DFT results

1. Ba2N (space group R-3m, No. 166): DFT (r2SCAN) cell volume per atom 36 A^3/atom; vs observed: volume = 35.03 Å³/atom (293 K, diffraction)
2. trigonal Mg3Sb2: r²SCAN+rVV10 crystal density 4.05 g/cm^3, energy above the lowest-energy combination of other phases 7 meV atom⁻¹, cohesion energy 2.69 eV atom⁻¹; vs observed: density = 4.09 g/cm³
3. CuCs2As (space group Cmcm, No. 63), gap: HSE06, wavelength: 589, thickness: 500: an independent-particle absorption spectrum (r²SCAN, shifted to HSE06's gap) calculated optical absorption edge minus bandgap 0.09 eV, spread in the absorption edge across light polarizations 0.22 eV, absorption coefficient at 589 nm 11.00 per μm, photovoltaic efficiency limit for an absorber thickness of 500 nm 25.1 %, real refractive index (589 nm) 3.22, double refraction for 589 nm light 1.020
4. Ti3Mg2B2O4 (space group P-6m2, No. 187): DFT (r2SCAN) volumetric heat capacity at 298 K in the harmonic approximation (r2SCAN) 3.13 MJ/(m³·K)
5. PdLi2Si2 (space group I4_1/amd, No. 141): isotropic Eliashberg theory in PBEsol superconducting transition temperature from isotropic Eliashberg theory 0.6 K
6. TiSF (space group Pmmn, No. 59): DFT (r2SCAN) minimum plasma energy over polarizations 0.24 eV, solar absorption efficiency of a flat surface 62 %, −Re(ε)/Im(ε) at a wavelength of 633 nm 0.00, R at 633 nm 40 %, T_vis (daylight, 10 nm thick film) 70 %, reflectance difference between polarizations at 633 nm 55 points
7. Ca2TlSbTe4 (space group Cmmm, No. 65): mBJ calculated minimum direct gap minus fundamental gap with the modified Becke–Johnson potential 0.02 eV
8. pyrochlore Sc2Ge2O7: hybrid DFT (HSE06) calculated band gap 5.6 eV
9. 2H-LiNbS2 (space group P63/mmc): r²SCAN+D4 smallest separation ΔE_min to the next band for near-edge hole states 0.66 eV, effective hole mass mh* along the direction of smallest mass 0.55 m₀, hole effective mass in the heaviest direction 0.63 m₀, vertical energy spacing from the valence band edge to the next band below 0.99 eV
10. Tl2SiS3 (space group P-1, No. 2): DFT (r2SCAN) hole effective mass in the heaviest direction 3.23 m₀, vertical energy spacing from the valence band edge to the next band below 0.16 eV, minimum energy separation to the next conduction band for states near the CBM 0.30 eV, smallest separation ΔE_min to the next band for near-edge hole states 0.02 eV
11. Ga2Mg2O5 (space group P2_1, No. 4): DFT (r2SCAN) hole effective mass in the heaviest direction 16.58 m₀, vertical energy spacing from the valence band edge to the next band below 0.04 eV, minimum energy separation to the next conduction band for states near the CBM 2.86 eV, smallest separation ΔE_min to the next band for near-edge hole states 0.00 eV, abs(Ec↑ − Ec↓) 0.00 eV, depth of the highest opposite-spin valence state below the valence band maximum 0.00 eV
12. HfGeO4 (space group I4_1/a, No. 88), gap: G0W0: the Bethe-Salpeter equation (on r²SCAN's bands) BSE-calculated electron–hole binding energy of the lowest-lying spin-singlet exciton 0.600 eV, energy separation from S1 to the first bright excitonic state 0.000 meV, splitting between the lowest singlet and the first non-dark singlet 0.000 meV, total oscillator strength of the lowest bright exciton 1.45 per nm³, oscillator strength of the first bright exciton along its strongest polarization direction 2.2 per nm³, singlet–triplet exchange splitting of the lowest exciton 88.9 meV
13. ThPbSe (space group I4/mmm, No. 139): DFT (r2SCAN) cell volume per atom 28 A^3/atom
14. Al2Y2I (space group P6_3/mmc, No. 194): DFT (PBEsol) intrinsic resistivity at 300 K 29 μΩ cm
15. Sn5Li2 (space group P4/mbm, No. 127): DFT (r2SCAN) crystal density 6.13 g/cm^3, energy above the lowest-energy combination of other phases 37 meV atom⁻¹, cohesion energy 2.93 eV atom⁻¹, DOS at EF 0.38 per eV per atom
16. LiCu2VS4 (space group P-42m), temperature: 300: Boltzmann equation in PET-OMat (on a structure that the potential relaxed and DFT didn't) Λ50 at 300 K (phonon BTE, MLIP) 57.8 nm
17. Bi3RbO4Cl2 (space group P4/mmm, No. 123): r²SCAN+rVV10 crystal density 7.17 g/cm^3, energy above the lowest-energy combination of other phases 0 meV atom⁻¹, cohesion energy 3.84 eV atom⁻¹
18. Al9Ir3Ca2 (space group Cmcm, No. 63): r²SCAN, quasi-harmonic to first order r²SCAN orientation-averaged coefficient of linear thermal expansion at 300 K 9.3 ppm/K, r2SCAN average linear TEC in the range 300–1000 K 10.0 ppm/K, thermodynamic Gruneisen parameter γth at T = 300 K from the r2SCAN meta-GGA 1.46, (∂P/∂T)_V at 300 K (r2SCAN) 3.23 MPa/K
19. Li2Ca(O2)2 (space group Pnnm): DFT (r2SCAN) (remark: without LO-TO splitting) highest optical phonon frequency at Γ 908 cm^-1
20. Zn4HgCl6 (space group P222_1, No. 17): r²SCAN+rVV10 crystal density 4.24 g/cm^3, cohesion energy 2.48 eV atom⁻¹, DOS at EF 0.055 per eV per atom
21. SiBr2 (space group Pnma, No. 62): r²SCAN+rVV10 formation energy -0.7 eV atom⁻¹
22. Heusler AlTiCu2: DFT (PBEsol) intrinsic resistivity at 300 K 16 μΩ cm
23. AlYC (space group Cmcm, No. 63): DFT (r2SCAN) crystal density 4.32 g/cm^3, cohesion energy 5.62 eV atom⁻¹, DOS at EF 0.123 per eV per atom
24. SnLa3 (space group Pm-3m, No. 221): r²SCAN+rVV10 formation energy -0.6 eV atom⁻¹